Calculated properties

1. ScGa2AlO6 (R3), -2.25% biaxial strain in the (0001) plane: MACE-MPA-0 (machine-learned potential) V/N 9.8 Å3/atom
2. ordered Hf0.4Zr0.6Se2 (C2/m): SevenNet-l3i5 (machine-learned potential) (remark: doubtful: it relaxed to a cell whose proportions differ from the given one's by over 8%) V/N 23.1 Å3/atom
3. MnFe7 (P-6m2): MEAM (force field) V/N 11.8 Å3/atom
4. In4N3As (Amm2), -2% biaxial strain in the (010) plane: LDA V/N 17.6 Å3/atom
5. pre-perovskite lead(II) titanate: MACE-MPA-0 (machine-learned potential) V/N 15.4 Å3/atom; vs experiment: volume 14.65 Å³/atom (293 K, diffraction)
6. rhombohedral LaAlO3 (R-3c): SevenNet-l3i5 (machine-learned potential) V/N 11.1 Å3/atom; vs experiment: volume 10.85 Å³/atom (diffraction)
7. NiIn3 (Immm): MACE-MPA-0 (machine-learned potential) V/N 21.7 Å3/atom
8. ordered TiSi0.75Ge0.25 (P2/m), +2% (100) biaxial strain: PET-OMAD-S (machine-learned potential) V/N 14.5 Å3/atom